| compound | symmetry | case | functional | calculated bandgap energy [eV] | experiment |
|---|---|---|---|---|---|
| sulfur(IV) oxide (SO2) | Aea2 | - | B1WC | 4.41 | - |
| InFe7N2 | Fm-3m | +1.5% (001) biaxial strain, out-of-plane dimension fixed | HSE06 hybrid DFT | 0.00 | - |
| CuSrSe2 | Cmcm | (001)-plane biaxial strain: -1.2% | PBEsol+DMFT | 0.00 | - |
| Mg3AuRh4 | I41/amd | P = 7.5 GPa | DFT (PBEsol) | 0.00 | - |
| C28H10F8S4 | P21/c | - | PBE0-1/3 | 3.37 | - |
| SnCo2Ti | P4/mmm | (001)-plane biaxial strain: +0.5% | mBEEF | 0.00 | - |
| Sn2MnTe4 | C2/m | spins up-up-down | SOGGA | 0.00 | - |
| AsS2 | P63/mmc | - | HSE06+D3(BJ) | 0.00 | - |
| C8H8OSe2 | P-1 | at 0.5 GPa | DFT-LDA | 1.76 | - |
| delafossite copper gallium oxide | - | uniaxial strain ∥ [11-20]: +1.5%, transverse dimensions constant | HSE06 hybrid DFT | 2.35 | unstrained CuGaO2 (R-3m): band gap = 2.55 eV (powder, optical absorption) |
| CoTiSi | Pnma | uniaxial strain ∥ [100]: +1% | LDA (VWN) | 0.00 | - |
| SnCr2Nb6 | Imm2 | (001)-plane biaxial strain: +3% | DFT-LDA | 0.00 | - |
| CrKRb2I6 | P-3m1 | - | r²SCAN0 | 2.86 | - |
| GaMgSiN3 | Cc | - | HSE06 hybrid DFT | 4.92 | - |
| RhThAs | F-43m | same cell size and shape as ThRhSb | HSE06 hybrid DFT | 0.76 | - |
| CdMgSSe | R3m | uniaxial strain ∥ [0001]: -1.5% | OFR2 | 1.44 | - |
| C6Al2Cl10N2S4 | P-1 | +1% uniaxial strain along [001] | DD-r²SCANH | 2.53 | - |
| tetragonal perovskite potassium niobium oxide | - | shear strain of +3.6% between the [110] and [001] directions | evGW@r²SCAN | 4.09 | - |
| Zr2TiS4Se2 | P3m1 | +1% uniaxial strain along [11-20] | N12-SX | 0.75 | - |
| Zn3RuMg4 | P4/mmm | - | DFT (PBEsol) | 0.00 | - |
| Hf3Co4Al | R-3m | - | HSE06 hybrid DFT | 0.00 | - |
| Pt3NiSi8 | Pm-3m | (110)-plane biaxial strain: +2.4% | HSE03 | 0.00 | - |
| Co4TaGe5 | P4/mmm | - | HISS | 0.00 | - |
| AlInS2Se | Cmc21 | (010)-plane biaxial strain: -1.5% | HSE06+D3 | 2.86 | - |